Simulation summary

Task: estimate the LDA result for a (001) surface slab of PbSe (≈9 Å thick, Pb → Sn substitution at the outermost Pb sites).
Answer: EA 4.32 eV

Q: What does HSE06 give for the (11-20) surface of ScAlN2 [P3m1] (8.3 Å film)?
A: The IP is 4.91 eV.

Q: What does RPBE give for SnSiO4 [Pmn2_1, no. 31] (remark: doubtful: it includes the strain energy of another functional's geometry)?
A: The ΔHf is -1.76 eV atom⁻¹.

Task: estimate the revPBE result for the (001) surface of GaAl2 [I4/mmm] (5.9 Å film) (remark: doubtful: it includes the strain energy of another functional's geometry).
Answer: specific surface energy 0.87 J/m^2

Task: estimate the PBE+D3(BJ) result for a two-dimensional structure of Sb4SSeTe4 [Pm, no. 6] (N = 2 layers) (remark: doubtful).
Answer: EA 5.09 eV

Task: estimate the HSE03 result for the (110) surface of Ga2PSb [Pmn21] (10.7 Å film).
Answer: calculated energy band gap 1.35 eV

Q: What does PBE+D3(BJ) give for the (100) surface of NaZnP [P4/nmm] (6.0 Å film) (remark: doubtful: it includes the strain energy of another functional's geometry)?
A: The specific surface energy is 0.86 J/m^2.

Task: estimate the PBE result for baddeleyite (ZrO2) (remark: doubtful: it includes the strain energy of another functional's geometry).
Answer: ΔHf -3.43 eV atom⁻¹
In the lab, it shows a formation enthalpy of -1100.6 kJ/mol (monoclinic, 298 K).

Task: estimate the MACE-MPA-0 (machine-learned potential) result for ScMnAu4 [C2/m, no. 12].
Answer: average volume per atom 18.1 Å3/atom

Task: estimate the PET-OMAD-S (machine-learned potential) result for cubic CdTe.
Answer: average volume per atom 34.3 Å3/atom
When it is measured, the volume is 34.01 Å³/atom (diffraction).

Task: estimate the LDA+U result for ZrTi3O8 [C222, no. 21].
Answer: electron effective mass 0.69 mₑ

Q: What does PBE+D3(BJ) give for a sheet of HfSn2Se6 [C2/m] (1 layer)?
A: The IP is 5.82 eV.

Task: estimate the optB86b-vdW result for WGeSi (100) [I4mm, no. 107] (d_slab = 9.8 Å).
Answer: average DOS within approximately ±0.2 eV of the Fermi level 0.562 states/eV per atom

Task: estimate the PET-MAD-S 1.6 (machine-learned potential) result for Al2CS (11-20) [R3m, no. 160] (d_slab = 8.6 Å).
Answer: specific surface energy 1.29 J/m^2

Q: What does PBE+D3(BJ) give for a sheet of Sb2S3 [Pnma] (2 layers)?
A: The IP is 5.34 eV.

Q: What does LDA give for a neutral S-on-Sn antisite (site 3 of 3) in Sn2S3Se [P-1] (24-atom cell, from the pure elements) (remark: doubtful)?
A: The defect formation energy is 2.35 eV.